We ran HSE on cubic K3CsF4 (space group I-43m, cubic) and found that its magnetic moment is 0.00 μB per atom.

When monoclinic NiBi2BaO6 (space group P21, monoclinic) is calculated with r2SCAN+U, the magnetic moment is 0.00 μB per atom.

We ran r2SCAN+U on triclinic FeCdF6 (space group P-1, triclinic) and found that its volume is 13.5 Å³ per atom.

We ran an optimally tuned hybrid (PBE-based) on orthorhombic LuOBr (space group Pmmn, orthorhombic) and found that its tuned share of exact exchange at short range is 46.9 % and its spread of the Wannier function that it's tuned on is 1.71 Å².

We ran r2SCAN+rVV10 on TaSiICl7 (space group Pm) and found that its volume is 29.5 Å³ per atom.

We ran HSE on orthorhombic FeVO4H2 (space group Fdd2, orthorhombic) and found that its formation energy is -1.79 eV per atom.

We ran r²SCAN on orthorhombic Sc2BaOF6 (space group Cmmm, orthorhombic) and found that its formation energy is -4.17 eV per atom.

We ran HSEsol on orthorhombic ZrAg2Cs2S4 (space group C222, orthorhombic) and found that its computed band gap is 2.99 eV.

We ran PBEsol, fully quasi-harmonic on tetragonal PbPaSb (space group P4/nmm, tetragonal) and found that its mean linear thermal expansion at 300 K in the full quasi-harmonic approximation by PBEsol is 11.9 10⁻⁶/K.

When TiTaAlC (space group P63mc) is calculated with GGA-PBE, the magnetic moment is 0.00 μB per atom.

We ran GGA-PBE on hexagonal PbO2 (space group P-62m, hexagonal) and found that its magnetic moment is 0.00 μB per atom.

We ran r²SCAN on rhombohedral Bi5MgDy4 (space group R-3m, rhombohedral) (remark: 4f moments left out) and found that its magnetic moment is 0.00 μB per atom.

When rhombohedral Rh9Ca5Si4 (space group R-3m, rhombohedral) is calculated with r²SCAN, the computed band gap is 0.00 eV.

We ran HSE on tetragonal Au2K4O (space group I4/mmm, tetragonal) and found that its computed least direct gap is 1.68 eV.

We ran r²SCAN on LaI3 (space group Fddd) and found that its magnetic moment is 0.00 μB per atom.

When orthorhombic CaSr2Br6 (space group Pbcn, orthorhombic) is calculated with DD-r2SCANH with spin-orbit coupling, the computed band gap is 7.37 eV.

We ran r²SCAN on rhombohedral Mn2Sr3Sb2Te2 (space group R-3m, rhombohedral) and found that its volume is 32.4 Å³ per atom.

We ran GGA-PBE on orthorhombic Cs2SeS2 (space group Cmc21, orthorhombic) and found that its formation energy is -0.84 eV per atom.

We ran r2SCAN+U on CsBiFe2O5 (space group P2/c) and found that its density is 6.23 g/cm³.

When orthorhombic NiCs2As2 (space group Cmcm, orthorhombic) is calculated with HSE, the computed band gap is 1.59 eV.

We ran r2SCAN, contact part on trigonal TiFe2O6 (space group P312, trigonal) (element: Fe) and found that its contact hyperfine field at Fe is 26.9 T.

When MnGeO3 ilmenite is calculated with G0W0@r2SCAN, the least direct gap within one spin by G0W0 from r2SCAN is 3.84 eV, the splitting of the conduction edge between the spins by G0W0 from r2SCAN is 0.00 eV, the band gap by G0W0 from r2SCAN is 3.73 eV and the splitting of the valence edge between the spins by G0W0 from r2SCAN is 0.00 eV.

We ran r²SCAN on YPtGe (space group P-62m) and found that its density is 10.40 g/cm³, its cohesive energy is 5.69 eV/atom and its states at Fermi level is 0.411 per eV per atom.

We ran HSE on Li3I2Cl (space group I-4m2) and found that its computed least direct gap is 5.48 eV.

When monoclinic PtIrNiFe2 (space group P2/m, monoclinic) is calculated with r²SCAN, the density is 14.16 g/cm³, the energy above competing phases is 58 meV/atom, the cohesive energy is 5.55 eV/atom and the states at Fermi level is 0.49 per eV per atom.

We ran GGA-PBE on hexagonal PtYAs (space group P63/mmc, hexagonal) and found that its volume is 20.4 Å³ per atom.

We ran r2SCAN+rVV10 on cubic Pd2KCsF6 (space group Fm-3m, cubic) and found that its volume is 15.9 Å³ per atom.

When K3Zn2F7 (space group I4/mmm) is calculated with r2SCAN+rVV10, at 300 K with vibrations, the volume at 300 K with vibrations by r2SCAN is 14.47 Å³ per atom. Experiment gives it a volume of 14.60 Å³/atom (diffraction).

We ran r²SCAN on tetragonal RuMnSr2O6 (space group P4/mmm, tetragonal) and found that its largest atomic moment is 2.82 μB, its magnetisation is 0.00 T, its size of the spin polarisation at Fermi level is 0.0 % and its lead of parallel spins over the best other order is -46 meV per magnetic atom.

When monoclinic Sn2V3Se2 (space group C2, monoclinic) is calculated with r²SCAN, the magnetic moment is 0.00 μB per atom.

We ran r²SCAN on Li2BaRh4Ge2 (space group P4/mmm) and found that its volume is 17.1 Å³ per atom.

We ran GGA-PBE on tetragonal Pt5TaSc2 (space group P4/mmm, tetragonal) and found that its magnetic moment is 0.00 μB per atom.